Simulation summary

| compound | space group | system | method | atomic volume [A^3/atom] | experimental value |
|---|---|---|---|---|---|
| VWGe4 | C2/m | -2.4% biaxial strain in the (100) plane | vdW-DF2 | 16.3 | - |
| Pt7Pd | Fm-3m | at 6 GPa | PET-OMat-S (machine-learned potential) | 15.2 | - |
| Sc₃Y₃C₂ | C2/m, monoclinic | C2/m ordered phase, 50% dissimilar pairs | r²SCAN | 22.8 | - |
| C40 chromium disilicide | - | biaxially strained by +0.75% in the (0001) plane | PET-MAD-S 1.6 (machine-learned potential) | 11.8 | unstrained CrSi2 (P6422): volume 12.02 Å³/atom (diffraction) |
| ScYLa₂O₆ | P2₁/c, monoclinic | biaxially strained by +1.6% in the (001) plane | HSE06 | 14.5 | - |
| post-perovskite magnesium metasilicate | - | at 1.5 gigapascals | rigid-ion Morse (force field) | 8.6 | MgSiO3 (Pbca) at ambient pressure: volume 10.41 Å³/atom (diffraction) |
| In₂PdF₅ | P4/mmm, tetragonal | biaxially strained by -1% in the (001) plane | PET-OMat-S (machine-learned potential) | 19.7 | - |
| Ga₃Sb₂ | R3̄m, rhombohedral | - | MACE-MPA-0 (machine-learned potential) | 23.3 | - |
| WReS₃Se | P3m1, trigonal | - | rVV10 | 19.3 | - |
| SnSi7 | P-4m2 | - | GFN1-xTB (tight binding) | 23.0 | - |
| iridium(VI) oxide | R3̄c, rhombohedral | - | r²SCAN | 10.7 | - |
| ZnMgGeSiAs₄ | I4̄, tetragonal | uniaxial strain ε = -1.2% along [110] | r²SCAN | 22.9 | - |